delta-tungsten mononitride by LAK → volume 10.5 Å³ per atom [lab value: volume 10.23 Å³/atom (diffraction)]
orthorhombic ordered CsSn$_{0.5}$Ge$_{0.5}$Br$_{1.5}$Cl$_{1.5}$ (Pmmm), -3% equibiaxial strain in (001) by PBEsol → volume 31.4 Å³ per atom
monoclinic Ge2 O6 Sn1 (C2) by SevenNet-l3i5 (machine-learned potential) → volume 15.6 Å³ per atom
monoclinic Hg1 In2 Te4 (C2) by PET-OMat-S (machine-learned potential) → volume 37.5 Å³ per atom [lab value: Hg1 In2 Te4 (I-4): volume 33.81 Å³/atom (diffraction)]
orthorhombic lead(II) zirconate (PbZrO$_3$) (Cmcm), +1.6% uniaxial deformation along [100] by r²SCAN → volume 14.3 Å³ per atom [lab value: unstrained PbZrO3 (Pbam): volume 14.25 Å³/atom (300 K, diffraction)]
tetragonal H4 In1 Th2 (I4/mcm) by r²SCAN → volume 14.2 Å³ per atom
cubic Ge1 Ru1 (Pm$\bar{3}$m), +2.4% uniaxial deformation along [001] by LDA → volume 13.4 Å³ per atom
Sc3GaO6 (R3) by PBEsol → volume 11.1 Å³ per atom
orthorhombic ordered Si$_{0.25}$Ge$_{0.75}$O$_2$ (Immm), +3% equibiaxial strain in (001) by MACE-MPA-0 (machine-learned potential) → volume 9.8 Å³ per atom
monoclinic ordered In$_{0.5}$Ga$_{0.5}$As (Cm) by PBEsol → volume 25.3 Å³ per atom
trigonal Mo1 Nb1 S8 W2 (P3m1), +0.8% equibiaxial strain in (0001) by PBE+D3(BJ) → volume 17.9 Å³ per atom
MgZn2O3 (P21/m) by rigid-ion Morse (force field) → volume 9.2 Å³ per atom